Computed values

When trigonal PdNi3GeSi (P3m1, no. 156) is calculated with DFT-r2SCAN, the density of states N(E) averaged over approximately EF ± 0.2 eV is 0.531 states/eV per atom.
When orthorhombic TiSi (Cmmm, no. 65) is calculated with PET-MAD-S 1.6 (machine-learned potential) (remark: without LO-TO splitting), the highest phonon wavenumber at q = 0 (without LO–TO splitting) is 365 cm^-1.
We ran PBE0 on cubic TiO2 (Fd-3m, no. 227) (+2.4% biaxial strain in the (001) plane) and found that its theoretical band-gap energy is 5.6 eV. Measurements on unstrained TiO2 (phase not stated) find a band gap of 3.2 eV (bulk).
When orthorhombic V2RhO5 (Cmcm, no. 63) is calculated with PBE+U, the net magnetization is 0.4 Bohr magnetons per atom.
We ran DFT-PBEsol on orthorhombic CdVO3 (Cmcm, no. 63) and found that its ΔHf is -1.9 eV atom⁻¹.
We ran DFT-PBEsol on tetragonal ZrCd2 (I4/mmm, no. 139) (-1.5% biaxial strain in the (001) plane) and found that its perpendicular strain ε⊥ along the (001) normal is 1.949 %.
When rhombohedral Co2Ni3Cu2 (R3m, no. 160) (-1% biaxial strain in the (0001) plane) is calculated with MACE-MPA-0 (machine-learned potential), the strain energy per atom is 2.982 meV per atom and the mean in-plane stress (negative in compression) is -4.384 GPa.
When a 2D slab of GeS is calculated with DFT-HSE06, the ionisation energy is 4.8 eV.
When Ca4AlGa3Si4H4 (P3m1) is calculated with MACE-MPA-0 (machine-learned potential), the ΔHf is -0.4 eV atom⁻¹.
When WMoO6 (P4/n) (-1.5% uniaxial strain along [100]) is calculated with vdW-DF-cx, the mean atomic volume is 13 A^3/atom.
We ran DFT-PBEsol on Ta2WN3 (P-62m) and found that its mean atomic volume is 11 A^3/atom.
We ran PET-OMat-S (machine-learned potential) on hexagonal Li2Co3NbO8 (P6_3mc, no. 186) (+2.4% uniaxial strain along [11-20], other dimensions held) and found that its strain energy per atom is 4.550 meV per atom and its σ (uniaxial, tension positive) is 6.115 GPa.
We ran DFT-PBE on tetragonal ScSi2NbO8 (I-4m2, no. 119) and found that its ΔHf is -2.8 eV atom⁻¹.
We ran HSE06@PBE on K2AuAs (Cmcm) (+2% biaxial strain in the (001) plane, other dimensions held) and found that its theoretical band-gap energy is 1.5 eV.
When spinel ZnCr2S4 (Fd-3m, no. 227) (-0.8% biaxial strain in the (001) plane) is calculated with CHGNet 0.3.0 (machine-learned potential), the mean atomic volume is 18 A^3/atom. Experiment gives unstrained ZnCr2S4 (Fd-3m) a volume of 17.78 Å³/atom (diffraction).
When Ga2Al2Sb3As (Fmm2) is calculated with r2SCAN+D3(BJ), the theoretical smallest direct gap is 0.943 eV.
When tetragonal ZnSnS2 (P4mm, no. 99) is calculated with rev-vdW-DF2, the cell parameter a is 4.811 Å, the c-axis lattice parameter is 3.880 Å, the theoretical density is 4.590 g/cm3 and the mean distance to the closest neighbouring atom is 2.504 Å.
When cubic NaNF6 (Fm-3m, no. 225) is calculated with AM05, the me* is 1.36 mₑ.
When trigonal TiSiC2 (P3m1, no. 156) is calculated with DFT-r2SCAN, the hole eff. mass (directional harmonic avg.) is 0.667 mₑ.
We ran DFT-PBE on WNiSi4 (C2/m) and found that its mean atomic volume is 14 A^3/atom.
We ran r2SCAN+rVV10 on rutile-type MnF2 and found that its theoretical band-gap energy is 2.9 eV. Measurements on it find a band gap of 9.0 eV (rutile).
When T2-MgAl2C2 (-1.2% biaxial strain in the (0001) plane) is calculated with MACE-MPA-0+D3(BJ) (machine-learned potential), the strain energy per atom is 4.536 meV per atom and the mean in-plane stress (negative in compression) is -5.534 GPa.
When cubic Ba2ZrPbO6 (Fm-3m, no. 225) (-1% biaxial strain in the (111) plane) is calculated with MACE-MPA-0 (machine-learned potential), the strain energy per atom is 2.282 meV per atom and the mean in-plane stress (negative in compression) is -2.322 GPa.
When monoclinic Li4Nb3V5O16 (Cm, no. 8) is calculated with PBE+U, the maximum spin magnetic moment on a single atom is 2.430 Bohr magnetons.
When tetragonal Mn2AuZn (P4/mmm, no. 123) (+2% uniaxial strain along [110]) is calculated with DFT (LDA), the net magnetization is 0.0 Bohr magnetons per atom.
When rhombohedral Pd6GeBi (R-3m, no. 166) (+3% biaxial strain in the (0001) plane) is calculated with LDA (VWN), the density of states N(E) averaged over approximately EF ± 0.2 eV is 0.600 states/eV per atom.
We ran DFT-PBEsol on tetragonal La3FeAl2O9 (P4/mmm, no. 123) (-3% biaxial strain in the (001) plane) and found that its density of states N(E) averaged over approximately EF ± 0.4 eV is 0.152 states/eV per atom, its spin polarisation of the electronic states near the Fermi level is -42.82 % and its mean in-plane stress (negative in compression) is -14.56 GPa.
When a 2D slab of ordered MoS1.5Se0.5 (+2.4% biaxial strain in its plane) is calculated with BLYP (remark: doubtful), the conduction band minimum below the vacuum level is 4.5 eV.
When SiGe2N4 (I-42d) is calculated with PBEsol+D3(BJ), the mean electronic dielectric constant ε∞ is 5.367, the directionally averaged long-wavelength refractive index is 2.317 and the optical anisotropy Δn (ne − no) is -0.008.
We ran PET-OMat-S (machine-learned potential) on orthorhombic NiSi (Pmmn, no. 59) (remark: without LO-TO splitting) and found that its highest phonon wavenumber at q = 0 (without LO–TO splitting) is 413 cm^-1. When NiSi (Pnma) is measured, the highest zone-centre phonon is 398 cm⁻¹ (film, Raman scattering at room temperature).
When monoclinic Na4B2O5 (C2/c, no. 15) (+2% biaxial strain in the (100) plane, other dimensions held) is calculated with HSE06@PBE, the theoretical band-gap energy is 5.2 eV.
When tetragonal Cd7Pb (P4/mmm, no. 123) is calculated with MACE-MPA-0 (machine-learned potential), the ΔHf is 0.0 eV atom⁻¹.